- ZrSSe, atomically thin sheet, biaxially strained in plane by -0.8%: HSE06@PBE calculated VBM–CBM gap 1.39 eV
- Mg2CuO3 (Immm): PW91 calculated VBM–CBM gap 0.00 eV
- Cu2ZnSnSe4 (I-42m), -1.6% biaxial strain in the (110) plane: GGA-PBE calculated VBM–CBM gap 0.00 eV [lab value: unstrained Cu2ZnSnSe4 (kesterite): band gap = 1.0 eV (direct)]
- CdAs2O6 (P-31m): HSE06@PBE calculated VBM–CBM gap 3.89 eV
- FeSi-type OsSi (P213): WC calculated VBM–CBM gap 0.48 eV [lab value: band gap = 0.34 eV (cubic)]
- BeCd3S2Se2 (P3m1): HSE06@PBE calculated VBM–CBM gap 1.81 eV
- BaAl2HfO6 (R32): HSE06@PBE calculated VBM–CBM gap 5.06 eV
- orthorhombic GeSiO4 (Cmmm): vdW-DF-C09 calculated VBM–CBM gap 2.48 eV
- CaO: r²SCAN+D3(BJ)-ATM calculated VBM–CBM gap 4.20 eV [lab value: band gap = 6.9 eV (direct, optical)]
- tetragonal CaPd2As2 (I4/mmm), (001) plane strained biaxially by +2%: GGA-PBEsol calculated VBM–CBM gap 0.00 eV [lab value: unstrained CaPd2As2 (I4/mmm): band gap = 0 eV (a metal, no gap)]
- ScTeCl, atomically thin sheet, uniaxial ΔL/L_0 = +1.2% along the in-plane direction orthogonal to a shortest lattice vector: HSE calculated VBM–CBM gap 2.99 eV
- GaAl2Sb3 (P3m1): GW (G₀W₀@PBE) calculated VBM–CBM gap 1.06 eV